- Al2As4CdSn (I-4): r2SCAN+rVV10 V/N 25 Å³ per atom
- YMgAsS (P3m1): r2SCAN+rVV10 shear modulus G 29 GPa, modulus of elasticity 76 GPa
- bismuth niobate (Cmc21): SCAN V/N 14 Å³ per atom; vs observed: BiNbO4 (P-1): volume 13.55 Å³/atom (diffraction)
- aluminum telluride (C2/m), spin-restricted: r2SCAN+rVV10 V/N 33 Å³ per atom
- Al2Co2Si (P-3m1): r2SCAN ΔEf -0.5 eV atom⁻¹
- AlO3V (R-3): r2SCAN ΔEf -2.9 eV atom⁻¹
- VNi2Sn2 (P21/c): r2SCAN ΔEf -0.1 eV atom⁻¹
- delafossite cuprous ferrite: HSE06 HSE06 bulk modulus 160 GPa, modulus of rigidity from HSE06 52 GPa, HSE06 Young's modulus 141 GPa; vs observed: bulk modulus 148 GPa (powder, high-pressure X-ray diffraction)
- BiMoO4 (Pnna): r2SCAN+rVV10 density 7.67 g/cm^3, energy relative to competing phases 59 meV atom⁻¹, E_coh 5.16 eV atom⁻¹, density of states at the Fermi level 0.23 per eV per atom
- C2S8Sc9 (P-1): r2SCAN density 3.44 g/cm^3, energy relative to competing phases -2 meV atom⁻¹, E_coh 5.88 eV atom⁻¹, density of states at the Fermi level 0.28 per eV per atom
- Ti2NbMn4Al (P4/mmm): r2SCAN net magnetization 0.6 Bohr magnetons per atom
- La2O5V (P212121): r2SCAN+U V/N 13 Å³ per atom
- In2Sn3Si2 (P1): r2SCAN ΔEf 0.1 eV atom⁻¹
- InSbSn (I-4m2): r2SCAN+rVV10 calculated bandgap 0.0 eV
- Al6As2Co5Fe (Cm): r2SCAN largest site-resolved magnetic moment 2.95 μB, magnetisation μ0M 0.00 T, absolute DOS spin polarization at EF 0.00 %
- GeK2MgTe4 (I-42m): r2SCAN ΔEf -0.9 eV atom⁻¹
- ZnGaAlAs2Se (P3m1), (11-20) surface: r2SCAN ionization energy 5.6 eV
- K3Mg2Mn4P9Zn6 (C2/m): r2SCAN shear modulus G 30 GPa, modulus of elasticity 74 GPa
- Ba3Bi4Sn3 (Pm): r2SCAN net magnetization 0.0 Bohr magnetons per atom
- AlFe2Sb (P-3m1): r2SCAN+rVV10 (remark: the magnetic order is undecided) largest site-resolved magnetic moment 2.74 μB, magnetisation μ0M 0.83 T, absolute DOS spin polarization at EF 44 %, energy advantage of parallel spin alignment over the best alternative arrangement 0.0 meV per magnetic atom
- As5Ca3InW (P63/m): r2SCAN ΔEf -0.6 eV atom⁻¹
- BiMoSbSe5 (P1): r2SCAN+rVV10 calculated bandgap 0.7 eV
- zirconium oxysulfide (P-62m): HSE06 calculated Eg^dir 1.32 eV
- HMn3Ru (P4/mmm): r2SCAN largest site-resolved magnetic moment 3.32 μB, magnetisation μ0M 0.90 T, absolute DOS spin polarization at EF 44 %
- InAlNbSe5 (P1): r2SCAN+rVV10 density 5.15 g/cm^3, energy relative to competing phases 21 meV atom⁻¹, E_coh 4.22 eV atom⁻¹, density of states at the Fermi level 0.12 per eV per atom
- Nb2VTe4 (P21/m): r2SCAN+rVV10 largest site-resolved magnetic moment 2.09 μB, magnetisation μ0M 0.00 T, absolute DOS spin polarization at EF 0.00 %, energy advantage of parallel spin alignment over the best alternative arrangement -85 meV per magnetic atom
- Co2LiRh4Sn3Ti2 (P-3m1): r2SCAN bulk modulus K 170 GPa
- BiRhRuO6 (P4mm): r2SCAN+rVV10 ΔEf -1.0 eV atom⁻¹
- wurtzite-derived cadmium germanium nitride: r2SCAN+rVV10 net magnetization 0.0 Bohr magnetons per atom
- Ba3Ir3MnO14 (Cm): r2SCAN ΔEf -1.4 eV atom⁻¹
- AsBMg4Se4 (Cmc21): r2SCAN+rVV10 ΔEf -1.1 eV atom⁻¹
- ordered Mg0.125Hg0.875Te (F-43m): r2SCAN+rVV10 V/N 35 Å³ per atom